First-principles data

With DFT-r2SCAN, we obtain for Ga₂O₇Ti₂ (space group No. 2) an energy of formation of -2.74 eV per atom. Calculations on GdI₆K₃ (space group No. 14) with DFT-r2SCAN yield an energy of formation of -1.68 eV per atom. Calculations on FePTa (space group No. 62) with r2SCAN+rVV10 yield an energy of formation of -0.76 eV per atom. Calculations on TiZnAl2 (space group P4/mmm) with DFT-r2SCAN yield an energy of formation of -0.42 eV per atom. In experiments on TiZnAl2 (alloy, Pm-3m), the formation enthalpy is -140 kJ/mol (300 K, direct drop calorimetry). Calculations on Ca₄Fe₉O₁₇ (space group No. 1) with r2SCAN+U yield an energy of formation of -2.13 eV per atom. With DFT-r2SCAN, we obtain for PrPd3O4 (space group Pm-3n) an energy of formation of -1.51 eV per atom. Calculations on lanthanum chromium borate (space group No. 155) with r2SCAN+U yield an energy of formation of -2.76 eV per atom. With r2SCAN+rVV10, we obtain for MgGa2Te2S2 (space group P-3m1) an energy of formation of -0.88 eV per atom. Calculations on CaV2O6 (space group C2/m) with r2SCANh yield an energy of formation of -2.83 eV per atom. In the lab, it shows a formation enthalpy of -2329.3 kJ/mol (single crystal, 298 K). With DFT-r2SCAN, we obtain for Al₂Mg₂S₅ (space group No. 164) an energy of formation of -1.44 eV per atom. With DFT-r2SCAN, we obtain for InRhSc₂ (space group No. 225) an energy of formation of -0.68 eV per atom. With r2SCAN+rVV10, we obtain for GeK₂Se₄ (space group No. 14) an energy of formation of -0.88 eV per atom. Calculations on GeO₄Ti (space group No. 65) with DFT-HSE06 yield an energy of formation of -2.43 eV per atom. With DFT-HSE06, we obtain for Ag₂CdSe₃SiTe (space group No. 8) an energy of formation of -0.41 eV per atom. Calculations on Ba₂NiO₆Ru (space group No. 225) with DFT-r2SCAN yield an energy of formation of -1.99 eV per atom. With DFT-r2SCAN, we obtain for Y3InS6 (space group Cmc21) an energy of formation of -1.99 eV per atom. Calculations on N₂SSc₃ (space group No. 194) with r2SCAN+rVV10 yield an energy of formation of -2.21 eV per atom. Calculations on Ga₂Hf₆Ni (space group No. 189) with DFT-r2SCAN yield an energy of formation of -0.42 eV per atom. Calculations on Se₄Ta (space group No. 124) with r2SCAN+rVV10 yield an energy of formation of -0.57 eV per atom. With DFT-r2SCAN, we obtain for Ga₂GeMn₂ (space group No. 12) an energy of formation of -0.09 eV per atom. Calculations on orthorhombic calcium titanium oxide (space group No. 62) with DFT-HSE06 yield an energy of formation of -3.27 eV per atom. In the lab, it shows a formation enthalpy of -1661 kJ/mol (298 K, Kubaschewski's thermochemical tables). With r2SCAN+U, we obtain for CuO₆SbV (space group No. 7) an energy of formation of -1.65 eV per atom. With DFT-r2SCAN, we obtain for CGeTi₃ (space group No. 63) an energy of formation of -0.86 eV per atom. With r2SCAN+rVV10, we obtain for AgHg2AlTe4 (space group I-42m) an energy of formation of -0.28 eV per atom. With DFT-r2SCAN, we obtain for HoNbO₆Sr₂ (space group No. 87) an energy of formation of -3.40 eV per atom. Calculations on GdGe₂Ir (space group No. 71) with DFT-r2SCAN yield an energy of formation of -0.85 eV per atom. Calculations on GeS₂Sc₃ (space group No. 71) with r2SCAN+rVV10 yield an energy of formation of -1.79 eV per atom. With r2SCAN+rVV10, we obtain for PdSeY₂ (space group No. 166) an energy of formation of -1.39 eV per atom. With r2SCAN+U, we obtain for chromium orthovanadate (space group No. 12) an energy of formation of -2.34 eV per atom. Calculations on Lu₅Pb₃ (space group No. 193) with DFT-r2SCAN yield an energy of formation of -0.58 eV per atom. With DFT-HSE06, we obtain for La₃O₁₂Sc₅ (space group No. 230) an energy of formation of -3.62 eV per atom. Calculations on AlCdSbSe (space group No. 24) with r2SCAN+rVV10 yield an energy of formation of -0.47 eV per atom.